{"compound": "ordered In0.4Ga0.2Al0.4Sb", "space_group": "R3m", "system": "uniaxial [1-100] strain of +1%, laterally clamped", "method": "DFT-PBE", "calculated energy band gap [eV]": 0.00}
{"compound": "ordered CdSn0.5Ge0.5O3", "space_group": "R3", "system": "biaxially strained by +1% in the (0001) plane, cell otherwise fixed", "method": "DFT-PBE", "calculated energy band gap [eV]": 0.45}
{"compound": "GeIn2Sb2Te7", "space_group": "P3m1", "method": "rev-vdW-DF2", "calculated energy band gap [eV]": 0.00}
{"compound": "ordered KTa0.5Nb0.5O3", "space_group": "P4mm", "method": "WC", "calculated energy band gap [eV]": 1.53, "expt.": "KTa0.5Nb0.5O3 (alloy): band gap 3.6 eV"}
{"compound": "ordered ZnS0.2Se0.6Te0.2", "space_group": "Imm2", "method": "HSEsol", "calculated energy band gap [eV]": 1.85}
{"compound": "Zr2WHfSi4", "space_group": "Pm", "method": "DFT-r2SCAN", "calculated energy band gap [eV]": 0.00}
{"compound": "NbMo2", "space_group": "P-3m1", "system": "+4.5% shear strain between [1-100] and [0001]", "method": "DFT-PBEsol", "calculated energy band gap [eV]": 0.00}
{"compound": "ordered In0.5Ga0.5P0.5As0.5", "space_group": "R3m", "method": "DFT-PBEsol", "calculated energy band gap [eV]": 0.31}
{"compound": "RbLuSe2", "space_group": "R-3m", "system": "[0001] axis strained uniaxially by +1.5%", "method": "PW91", "calculated energy band gap [eV]": 1.93}
{"compound": "MgZn3O4", "space_group": "Pm", "system": "at 2 GPa", "method": "GW (G0W0@PBE)", "calculated energy band gap [eV]": 2.49, "expt.": "Mg0.25Zn0.75O (alloy, wurtzite, P63mc): band gap 3.8 eV (film, 300 K, optical absorption)"}
{"compound": "TiRh", "space_group": "P-6m2", "method": "SCAN", "calculated energy band gap [eV]": 0.00, "expt.": "TiRh (phase not stated): band gap 0 eV (a metal, no gap)"}
{"compound": "Zr3Cu", "space_group": "Pm-3m", "method": "DFT-PBEsol", "calculated energy band gap [eV]": 0.00}
{"compound": "C54 titanium disilicide", "method": "MS2", "calculated energy band gap [eV]": 0.00, "expt.": "band gap 0 eV (a metal, no gap)"}
{"compound": "ordered MoSe1.5Te0.5", "space_group": "Pmm2", "system": "(010) biaxial strain, ε = -0.75%", "method": "GLLB-SC", "calculated energy band gap [eV]": 0.93, "expt.": "MoSe1.5Te0.5 (alloy, P63/mmc): optical gap 1.42 eV (1 layer, photoluminescence peak)"}
{"compound": "AlBP2", "space_group": "P-3m1", "method": "DFT-r2SCAN", "calculated energy band gap [eV]": 0.00}
{"compound": "ZnGeN2 (zinc germanium nitride)", "space_group": "P2_1/c", "method": "DFT (LDA)", "calculated energy band gap [eV]": 2.02, "expt.": "ZnGeN2 (Pna21): band gap 3.2 eV (powder, diffuse reflectance at room temperature)"}
{"compound": "ordered WSnS0.5Se3.5", "space_group": "Pm", "method": "DFT-r2SCAN", "calculated energy band gap [eV]": 0.00}
{"compound": "rhombohedral barium titanate", "system": "(0001) biaxial strain, ε = -3%", "method": "GLLB-SC", "calculated energy band gap [eV]": 4.09, "expt.": "unstrained BaTiO3 (tetragonal perovskite): band gap 3.2 eV (approximate value)"}
{"compound": "MgS (magnesium sulfide)", "space_group": "P6_3mc", "system": "biaxially strained by +3% in the (0001) plane, cell otherwise fixed", "method": "r²SCAN+D4", "calculated energy band gap [eV]": 3.74}
{"compound": "YSc2Ga2N5", "space_group": "Imm2", "system": "+1.6% uniaxial strain along [001], other dimensions held", "method": "DFT (LDA)", "calculated energy band gap [eV]": 0.70}
{"compound": "Ga3Al3N5Sb", "space_group": "Cm", "method": "WC", "calculated energy band gap [eV]": 0.00}
{"compound": "YInN2", "space_group": "Pm", "method": "DFT-PBE", "calculated energy band gap [eV]": 1.03}
{"compound": "WMo2Si6", "space_group": "C222", "system": "[001] axis strained uniaxially by -0.8%", "method": "DFT-PBE", "calculated energy band gap [eV]": 0.00}
{"compound": "ScPdZn", "space_group": "Cmcm", "method": "AM05", "calculated energy band gap [eV]": 0.00}
{"compound": "CuAlC2O6", "space_group": "R-3", "system": "(0001) biaxial strain, ε = -1.5%", "method": "WC", "calculated energy band gap [eV]": 1.32}
{"compound": "In3AlP3As", "space_group": "P3m1", "method": "DFT (LDA)", "calculated energy band gap [eV]": 0.43}
{"compound": "Ti3Ta2Nb3C4", "space_group": "P3m1", "system": "biaxially strained by +3.6% in the (0001) plane, cell otherwise fixed", "method": "vdW-DF2", "calculated energy band gap [eV]": 0.00}
{"compound": "NaH2OCl", "space_group": "Cmcm", "system": "under 1.5 GPa pressure", "method": "HSE06@PBE", "calculated energy band gap [eV]": 6.82}
{"compound": "ordered Ba0.5Sr0.5HfO3", "space_group": "I-42m", "method": "HSE06@PBE", "calculated energy band gap [eV]": 5.73}
{"compound": "ordered In0.5Al0.5YN2", "space_group": "P3m1", "system": "(0001) biaxial strain, ε = -0.5%", "method": "HSE06@PBE", "calculated energy band gap [eV]": 2.11}
{"compound": "BC2N", "space_group": "Pmm2", "system": "(100) biaxial strain, ε = -1.5%", "method": "GW (G0W0@PBE)", "calculated energy band gap [eV]": 3.07, "expt.": "unstrained BC2N (phase not stated): band gap 2.0 eV"}
{"compound": "ordered Sn0.5Ge0.5O2", "space_group": "I4_1/a", "method": "revPBE", "calculated energy band gap [eV]": 0.44}